Calculated properties

1. Mo4TaS6Se4 [#8], substitutional bismuth impurity at the selenium site (Bi(Se)) (site 2 of 4), 1 in 8: rev-vdW-DF2 electronic density of states near the Fermi level (within about 0.4 eV) 0.336 states/eV per atom
2. La3BiS2 [P-3m1], (11-20) surface, 4.3 Å film: r²SCAN+SOC (remark: doubtful) electronic density of states near the Fermi level (within about 0.2 eV) 0.739 states/eV per atom
3. USb (uranium antimonide) [#225], (001)-oriented surface, 9.1 Å film: r2SCAN meta-GGA (remark: doubtful: the cell isn't fully relaxed) E_surf 0.8 J/m^2
4. SrGeOSe2 [#19], substitutional calcium impurity at the strontium site (Ca(Sr)), 1 in 8: DD-r²SCANH calculated max. energy gap near EF 4.309 eV, calculated energy of the lowest unoccupied state relative to the highest occupied state 4.309 eV [expt.: undoped SrGeOSe2 (P212121): band gap = 3.16 eV (UV-vis diffuse reflectance)]
5. HfPdAgAl [F-43m], (110) surface, 6.8 Å film: HSE06 hybrid DFT vacuum work function 4.3 eV
6. ZrTiSe4 [P2/m], In substituting for Ti, 1 in 4: r²SCAN+D3(BJ) substitutional energy 2.9 eV
7. antiperovskite InTi3N, substitutional germanium impurity at the indium site (Ge(In)), 12.5% Ge: HSE06 hybrid DFT calculated energy of the lowest unoccupied state relative to the highest occupied state 0.000 eV
8. Nb (niobium metal), (001)-oriented slab, about 14 Å thick, with Ti for the outermost Nb: HSE06 hybrid DFT net magnetic moment μ 0.7 Bohr magnetons per atom
9. Au2Sr2PAs [#187], (11-20)-oriented surface, 6.6 Å film: sX-LDA (remark: doubtful: it includes the strain energy of another functional's geometry) E_surf 0.9 J/m^2
10. Au2Co3Ta2 [#166], (0001)-oriented surface, 13.3 Å film: EAM (force field) E_surf 0.7 J/m^2
11. Rh6Sc2B [#225]: AM05 electronic density of states near the Fermi level (within about 0.4 eV) 0.742 states/eV per atom
12. Ru2Mg2P [#12], neutral hydrogen in an interstitial position (H(i)), 30-atom cell: DFT (PBEsol) electronic density of states near the Fermi level (within about 0.4 eV) 0.365 states/eV per atom
13. Zn2Au2Pd5 [#12], (100)-oriented surface, 11.2 Å film: DFT (PBEsol) vacuum work function 4.8 eV
14. InPdZr6 [#200], neutral palladium vacancy (V(Pd)), 32-atom cell, from the pure elements: r2SCAN meta-GGA formation energy E_f 4.0 eV
15. GaRhVTi [#216], substitutional copper impurity at the rhodium site (Cu(Rh)), 1 in 8: r²SCAN+rVV10 substitutional energy 2.6 eV
16. wolframite-type gallium tantalate, substitutional rhodium impurity at the gallium site (Rh(Ga)), 1 in 4: SCAN (remark: doubtful: it includes the strain energy of another functional's geometry) substitutional energy 2.8 eV
17. CoZrSi [#62], (100)-oriented surface, 16.0 Å film: r2SCAN meta-GGA vacuum work function 4.8 eV
18. Ni3Cu2Al [P-3m1], (0001) surface, 6.2 Å film: r2SCAN meta-GGA vacuum work function 5.0 eV
19. SnCd3K2P4 [#8], (010)-oriented surface, 4.3 Å film: optB88-vdW (remark: doubtful: it includes the strain energy of another functional's geometry) E_surf 0.5 J/m^2
20. Zn2AgPd8 [#71], (001)-oriented surface, 11.9 Å film: PET-OMat-S (machine-learned potential) E_surf 1.4 J/m^2
21. GeSi3C3Sn [Amm2], As substituting for C (4-fold site), 1 in 12: r2SCAN meta-GGA electronic density of states near the Fermi level (within about 0.4 eV) 0.107 states/eV per atom
22. Ge5Si [P31m], C substituting for Si, 1 in 6: BLYP (remark: doubtful: it includes the strain energy of another functional's geometry) substitutional energy 1.8 eV
23. Zn3CdMgTe5, (010)-oriented slab, about 9 Å thick (on the ordered crystal's own axes), with Se for the outermost Te: DFT (PBEsol) average nearest-neighbor distance 2.519 Å, vertical height h between the lowest and highest atoms 6.748 Å, substituent–host NN distance in the slab 2.409 Å
24. Ga2Ag2TeSe3 [#1]: HSE06 hybrid DFT (remark: doubtful: it includes the strain energy of another functional's geometry) enthalpy of formation -0.4 eV per atom
25. NiCo3Ir4Zr4Hf4 [#215]: HSE06 hybrid DFT (remark: not the ground state) enthalpy of formation -0.8 eV per atom
26. SnPbSSe [#160]: DFT (PBEsol) atomic volume 26 Å^3/atom
27. Zn7MgO8 [#5], neutral zinc vacancy (V(Zn)) (site 3 of 4), 32-atom cell: DFT (PBEsol) (remark: doubtful: the moment doesn't fit the electron count, so bands are partly filled on this k-mesh) M_tot per cell 1.658 Bohr magnetons, largest atomic spin magnetic moment 0.235 Bohr magnetons
28. MnVCa2O7 [#8]: r²SCAN+rVV10 calculated max. energy gap near EF 1.484 eV, calculated energy of the lowest unoccupied state relative to the highest occupied state 1.484 eV
29. Ti3Pt4Si4 [C2/m], neutral Si vacancy (next to 2 Pt, 1 Si and 6 Ti), 33-atom cell: rMS-RPBEl electronic density of states near the Fermi level (within about 0.4 eV) 0.485 states/eV per atom
30. Ga3Nb3Ti7Sb3 [#189], neutral antisite gallium on the antimony sublattice (Ga(Sb)), 32-atom cell: r2SCAN meta-GGA mean radial shift ⟨Δr⟩ of the defect's first neighbours (negative if inward) -0.095 Å, maximum host-atom displacement 0.174 Å
31. Rh2UGe2 [#129], (100)-oriented surface, 6.2 Å film: DFT (PBEsol) (remark: not the ground state) electronic density of states near the Fermi level (within about 0.2 eV) 1.787 states/eV per atom, DOS spin polarization near EF 61.62 %
32. Pt3Ca4 [#166], (10-11)-oriented surface, 4.1 Å film: DFT (PBEsol) electronic density of states near the Fermi level (within about 0.2 eV) 0.244 states/eV per atom